| formula | space group | system | functional | remark | result | expt. |
|---|---|---|---|---|---|---|
| Ni<sub>2</sub>Si (dinickel silicide) | P-62m | Al-for-Si substitution (11-fold site), 1 in 9 | BEEF-vdW | - | density of states within about 0.4 eV of the Fermi level 0.470 states/eV per atom | - |
| InSn<sub>2</sub>Br<sub>5</sub> | Fmmm | Pb-for-In substitution, 1 in 4 | r²SCAN | doubtful: the moment doesn't fit the electron count, so bands are partly filled on this k-mesh | theoretical widest gap near the Fermi level 2.438 eV; theoretical gap between filled and empty levels 0.000 eV | - |
| TaN (tantalum nitride) | P-62m | - | r²SCAN-L | - | density of states within about 0.4 eV of the Fermi level 0.103 states/eV per atom | - |
| LuLi3Ag2 | C2/m | - | r²SCAN | - | formation energy -0.07 eV per atom | - |
| Mg4YPt2 | P42/mnm | - | HSE06 | - | theoretical band gap 0.00 eV | - |
| Pt5Se7Te3 | P1 | - | mBEEF | - | density of states within about 0.4 eV of the Fermi level 0.273 states/eV per atom | - |
| SrRuRhP<sub>2</sub> | I-4m2 | - | r²SCAN | - | density of states within about 0.2 eV of the Fermi level 0.306 states/eV per atom | - |
| ZrGe<sub>2</sub>N<sub>4</sub> | Cc | In-for-Zr substitution, 16.7% In | r²SCAN | - | net spin moment of the cell 1 μB; largest spin moment on one atom 0.550 μB | - |
| 6R-tantalum diselenide | - | Mn-for-Ta substitution (site 2 of 2), 1 in 8 | rMS-RPBEl | doubtful: it includes the strain energy of another functional's geometry | substitution energy 1.17 eV | - |
| Ta<sub>2</sub>Mo<sub>3</sub>S<sub>10</sub> | Cm | 2D slab, 2 layers | r²SCAN+SOC | - | work function 6.05 eV | - |
| ZnHfN<sub>2</sub> | Fdd2 | - | SevenNet-0+D3(BJ) (machine-learned potential) | - | volume 13.7 Å³ per atom | - |
| C | Fd-3m | Be substituting for C, 1 in 54 | r²SCAN | doubtful: the moment doesn't fit the electron count, so bands are partly filled on this k-mesh | net spin moment of the cell 1.189 μB; largest spin moment on one atom 0.180 μB | - |
| delafossite copper indium oxide | - | - | GGA-PBEsol | - | elastic constant C44 17.99 GPa; Poisson's ratio (Hill average) 0.374; longitudinal speed of sound in a polycrystal 5.362 km/s; transverse speed of sound in a polycrystal 2.405 km/s; elastic Debye temperature 338.1 K | - |
| UCs2Br6 | Fm-3m | - | r²SCAN | doubtful: it includes the strain energy of another functional's geometry | formation energy -2.02 eV per atom | - |
| Pd8CdAu7Bi2 | Cm | - | GGA-PBEsol | - | density of states within about 0.4 eV of the Fermi level 0.400 states/eV per atom; energy of mixing from Pd4Au4Bi and Pd4Cd4Bi in the I4/mmm structure -13.93 meV/atom | - |
| Hf<sub>2</sub>Ru<sub>6</sub>B | Fm-3m | - | HSE06 | - | density of states within about 0.4 eV of the Fermi level 0.766 states/eV per atom | - |
| ScHfIr<sub>2</sub>(110) surface | P4/mmm | 4.4 Å film | GGA-PBEsol | - | surface energy 1.89 J/m² | - |
| NbMoSe<sub>3</sub>Te | Pmn2<sub>1</sub> | 2D slab, 2 layers | vdW-DF-cx | doubtful | work function 5.54 eV | - |
| CoAu<sub>2</sub>CuSn<sub>4</sub> | P2/m | Pt-for-Cu substitution, 1 in 4 | GGA-PBEsol | - | density of states within about 0.4 eV of the Fermi level 0.483 states/eV per atom | - |
| InAlAsSb | P3m1 | Pb substituting for In (next to 1 As and 3 Sb), 1 in 8 | r²SCAN | - | substitution energy 1.26 eV | - |
| ZrPd3 | I4/mmm | neutral Pd-on-Zr antisite, 32-atom cell | MS0 | - | density of states within about 0.4 eV of the Fermi level 0.537 states/eV per atom | - |
| MgO<sub>2</sub> (magnesium peroxide) | Pa-3 | Ta-for-Mg substitution, 1 in 8 | DD-RSH-CAM | - | theoretical widest gap near the Fermi level 6.712 eV; theoretical gap between filled and empty levels 6.712 eV; net spin moment of the cell 3 μB; largest spin moment on one atom 0.759 μB | MgO2 (Pa-3): optical gap 4.41 eV (nanostructure, UV-Vis absorption) |
| RuCo<sub>3</sub>Ni<sub>2</sub>Cu<sub>2</sub> | P-1 | - | GGA-PBEsol | - | volume 11.0 Å³ per atom | - |
| TiW3 | Fm-3m | - | r²SCAN | - | volume 15.8 Å³ per atom | - |
| Ir2Rh | P4/mmm | neutral Rh vacancy, 54-atom cell, Ir-rich | GGA-PBEsol | - | formation energy 2.30 eV | - |
| Mn<sub>4</sub>Fe<sub>4</sub>Co | I4/mmm | - | MEAM (force field) | - | elastic constant C44 96.49 GPa; highest zone-centre vibration of the computed cell 259.2 cm⁻¹; Poisson's ratio (Hill average) 0.327; longitudinal speed of sound in a polycrystal 5.580 km/s; transverse speed of sound in a polycrystal 2.827 km/s; elastic Debye temperature 414.5 K | - |
| TaNbMoMn(110) surface | P4mm | 11.0 Å film | r²SCAN+rVV10 | doubtful: the cells may be in different spin or electronic states, so their differences needn't come from the stated change | work function 4.65 eV | - |
| BaS3 | Aea2 | (100) surface, 10.3 Å film | r²SCAN+SOC | - | surface energy 0.30 J/m² | - |
| ZrTiGeSi<sub>3</sub> | C2 | - | GGA-PBEsol | - | volume 15.5 Å³ per atom | - |
| W<sub>3</sub>VS<sub>4</sub>Se<sub>4</sub> | Cm | - | r²SCAN+D3(BJ) | - | density of states within about 0.4 eV of the Fermi level 0.287 states/eV per atom | - |
| Ag<sub>4</sub>Cu(101) surface | P4/mmm | 8.4 Å film | GGA-PBEsol | - | surface energy 1.26 J/m² | - |
| Hf<sub>2</sub>ZrTiN<sub>4</sub> | R-3m | - | rev-vdW-DF2 | doubtful: it includes the strain energy of another functional's geometry | formation energy -2.02 eV per atom | - |